First-principles data

Within PET-MAD-S 1.6 (machine-learned potential), BaSrGe6 (Fm-3m) is found to have an average volume per atom of 23.4 Å³ per atom.

Within EAM (force field), Co2 Ni1 (#8) (ε_[001] = +2%, uniaxial) is found to have an average volume per atom of 11.5 Å³ per atom.

Within PBE+U, Ni1 O7 Sr3 V1 (#107) is found to have an average volume per atom of 13.0 Å³ per atom.

Mo2 Re1 S6 (#8) (-4.5% (001) biaxial strain) was studied in PBE+D3(BJ), where its average volume per atom equals 16.0 Å³ per atom.

Within DFT-r2SCAN, As4 Ge1 Sn2 (#11) is found to have an average volume per atom of 30.7 Å³ per atom.

Hg4 Mg1 Se1 Te4 (#82) was studied in DFT-PBE, where its average volume per atom equals 35.0 Å³ per atom.

Within MACE-MPA-0 (machine-learned potential), Cu2 H2 O1 S1 (#6) (+0.8% (001) biaxial strain) is found to have an average volume per atom of 12.0 Å³ per atom.

Within DFT-PBEsol, Ga5Al2SbAs6 (R3m) is found to have an average volume per atom of 23.7 Å³ per atom.

B4NP2As (Amm2) (at 8 GPa) was studied in AM05, where its average volume per atom equals 10.2 Å³ per atom.

LaNiSi (I41md) (-1.5% biaxial strain in the (001) plane) was studied in DFT-r2SCAN, where its average volume per atom equals 20.1 Å³ per atom.

In the lab, SrTiO3 (Pm-3m) shows a volume of 11.85 Å³/atom (diffraction). Within rigid-ion Morse (force field), SrTiO3 (R3m) (remark: doubtful) is found to have an average volume per atom of 12.1 Å³ per atom.

Within DFT-r2SCAN, Rb3 Sr1 (#221) is found to have an average volume per atom of 82.6 Å³ per atom.